First-principles data

Measurements on MgNb2O6 (Pbcn) find a volume of 11.31 Å³/atom (diffraction) and a formation enthalpy of -2576 kJ/mol (powder, DSC heat of reaction of MgO with Nb2O5).
Q: What does GGA-PBEsol give for columbite magnesium metaniobate (compare: mixture)?
A: The GGA-PBEsol atomic volume is 11.30 Å3/atom and the formation energy calculated with the PBEsol functional is -2.794 eV per atom.

Q: What does r²SCAN+U give for MoCr3O6 (R3)?
A: The G-modulus is 103 GPa and the tensile modulus is 268 GPa.